{"formula": "Ag2CuAl3", "sg": "P3m1", "xc": "DFT-PBEsol", "remark": "doubtful", "average DOS within approximately ±0.2 eV of the Fermi level [states/eV per atom]": 0.252}
{"formula": "NiRhF6", "sg": "P312", "xc": "DFT-PBEsol", "average DOS within approximately ±0.2 eV of the Fermi level [states/eV per atom]": 0.837, "DOS spin polarization near E_F [%]": -63.65, "largest atomic spin magnetic moment [Bohr magnetons]": 1.720}
{"formula": "WCo5PtAl", "sg": "Amm2", "xc": "SOGGA", "average DOS within approximately ±0.2 eV of the Fermi level [states/eV per atom]": 1.184, "DOS spin polarization near E_F [%]": -25.13, "largest atomic spin magnetic moment [Bohr magnetons]": 0.765}
{"formula": "YSc4Ni5", "sg": "P4/mmm", "xc": "DFT (LDA)", "remark": "doubtful", "average DOS within approximately ±0.2 eV of the Fermi level [states/eV per atom]": 0.630}
{"formula": "CuCo2CrO4", "sg": "C2/m", "case": "+2.4% biaxial strain in the (001) plane, other dimensions held", "xc": "DFT-PBEsol", "average DOS within approximately ±0.2 eV of the Fermi level [states/eV per atom]": 0.257, "DOS spin polarization near E_F [%]": 9.18, "largest atomic spin magnetic moment [Bohr magnetons]": 3.385, "total energy per atom referenced to zero strain [meV/atom]": 17.29, "average of the two in-plane principal stresses (tension taken as positive) [GPa]": 11.29}
{"formula": "AuZn2Sn", "sg": "P4/mmm", "xc": "DFT-PBEsol", "average DOS within approximately ±0.2 eV of the Fermi level [states/eV per atom]": 0.374, "mean Fermi velocity ⟨v_F⟩ [10⁵ m/s]": 11.62, "C11 [GPa]": 79.80, "C12 [GPa]": 80.54, "C13 [GPa]": 76.32, "C33 [GPa]": 82.58}
{"formula": "Ti3Se4Te2", "sg": "C2/m", "xc": "OFR2", "average DOS within approximately ±0.2 eV of the Fermi level [states/eV per atom]": 0.341}
{"formula": "Mg4CuGa", "sg": "I422", "xc": "r2SCAN-L", "average DOS within approximately ±0.2 eV of the Fermi level [states/eV per atom]": 0.367}
{"formula": "Sr6ZnIn", "sg": "Cmmm", "xc": "DFT-PBEsol", "average DOS within approximately ±0.2 eV of the Fermi level [states/eV per atom]": 0.850}
{"formula": "In3AlNP3", "sg": "Amm2", "case": "on the lattice of Ga3AlNP3", "xc": "DFT (LDA)", "average DOS within approximately ±0.2 eV of the Fermi level [states/eV per atom]": 0.067}
{"formula": "Y2CoPdC", "sg": "P4/mmm", "case": "+2% biaxial strain in the (001) plane", "xc": "HSE12s", "average DOS within approximately ±0.2 eV of the Fermi level [states/eV per atom]": 0.358}
{"formula": "PtPdSi2", "sg": "Pmc2_1", "xc": "DFT-PBEsol", "average DOS within approximately ±0.2 eV of the Fermi level [states/eV per atom]": 0.241}
{"formula": "CrMo2SiN2", "sg": "P4mm", "xc": "DFT (LDA)", "average DOS within approximately ±0.2 eV of the Fermi level [states/eV per atom]": 0.490}
{"formula": "Hf2Ge", "sg": "I4/mcm", "case": "-0.8% biaxial strain in the (110) plane", "xc": "r2SCAN+SOC", "average DOS within approximately ±0.2 eV of the Fermi level [states/eV per atom]": 0.370, "total energy per atom referenced to zero strain [meV/atom]": 2.327, "average of the two in-plane principal stresses (tension taken as positive) [GPa]": -2.398}
{"formula": "Al2GaP2As", "sg": "I4mm", "xc": "revTPSS", "average DOS within approximately ±0.2 eV of the Fermi level [states/eV per atom]": 0.413}
{"formula": "Ni2Pd2Si", "sg": "Cmmm", "xc": "PBEsol+SOC", "average DOS within approximately ±0.2 eV of the Fermi level [states/eV per atom]": 0.684}
{"formula": "LaPt4Si", "sg": "Cmmm", "xc": "DFT (r2SCAN)", "average DOS within approximately ±0.2 eV of the Fermi level [states/eV per atom]": 0.416}
{"formula": "AgCu2I4", "sg": "P-42m", "case": "-1% biaxial strain in the (110) plane", "xc": "hybrid DFT (HSE06)", "average DOS within approximately ±0.2 eV of the Fermi level [states/eV per atom]": 0.578}
{"formula": "MnCoGe", "sg": "P6_3/mmc", "measured": "ordered moment = 2.4 μB (hexagonal Ni2In-type, for Mn, NMR)", "xc": "SOGGA", "average DOS within approximately ±0.2 eV of the Fermi level [states/eV per atom]": 0.793, "DOS spin polarization near E_F [%]": -11.09, "largest atomic spin magnetic moment [Bohr magnetons]": 2.497}
{"formula": "W3Mo4", "sg": "Fmm2", "case": "-0.8% uniaxial strain along [001]", "xc": "DFT-PBEsol", "average DOS within approximately ±0.2 eV of the Fermi level [states/eV per atom]": 0.574, "total energy per atom referenced to zero strain [meV/atom]": 1.109, "longitudinal stress in uniaxial tension (+) or compression (−) [GPa]": -2.738}
{"formula": "HfRh4In2Si", "sg": "P4/mmm", "case": "-2% biaxial strain in the (001) plane", "xc": "DFT-PBEsol", "average DOS within approximately ±0.2 eV of the Fermi level [states/eV per atom]": 0.425, "average of the two in-plane principal stresses (tension taken as positive) [GPa]": -4.191}
{"formula": "MoNb2Si3Ge3", "sg": "C2", "xc": "rev-vdW-DF2", "average DOS within approximately ±0.2 eV of the Fermi level [states/eV per atom]": 0.333}
{"formula": "Zn4Sb2S", "sg": "I4/mmm", "xc": "N12", "average DOS within approximately ±0.2 eV of the Fermi level [states/eV per atom]": 0.357}
{"formula": "NbIr2Co", "sg": "Amm2", "xc": "hybrid DFT (HSE06)", "average DOS within approximately ±0.2 eV of the Fermi level [states/eV per atom]": 0.289}